DFT results

DFT-LDA run on AgGaOTe in R3m, rhombohedral finished: formation energy = -0.44 eV/atom
DFT (PBE) run on Sr2BiNbO6 in I4/m, tetragonal finished: calculated smallest direct gap = 2.111 eV
PBE+SOC run on ordered GeS0.5Se1.5, ultrathin sheet, using the Sn2SSe3 cell parameters (remark: doubtful) finished: electron affinity = 6.04 eV
SCAN run on YLuO3 in P3m1, trigonal, (0001) plane strained biaxially by -3% finished: hole mass (harmonic mean over directions) = 0.958 m_e
MACE-MPA-0+D3(BJ) (machine-learned potential) run on GeTeO4 in Cmmm finished: formation energy = -1.38 eV/atom
DFT (PBEsol) run on zinc-blende HfC finished: shear modulus (Hill average) = 22.02 GPa, Young's modulus (Hill average) = 63.28 GPa, elastic constant C11 = 172.7 GPa, elastic constant C12 = 164.1 GPa, elastic constant C44 = 54.50 GPa; vs experiment: HfC (Fm-3m): shear modulus 195 GPa (room-temperature experiment of Brown et al. 1966), Young's modulus 414 GPa
DFT (PBE) run on Sr2ZrRuO6 in C2/m, monoclinic, +3% [100] uniaxial strain finished: density of states within about 0.2 eV of the Fermi level = 0.281 states/eV per atom, spin polarisation near the Fermi level = -99.31 %, largest spin moment on one atom = 1.095 μB, energy relative to the unstrained cell = 6.597 meV/atom, uniaxial stress, positive in tension = 5.406 GPa
PBE+U run on Li2Cr3VO8 in C2/m finished: formation energy = -2.39 eV/atom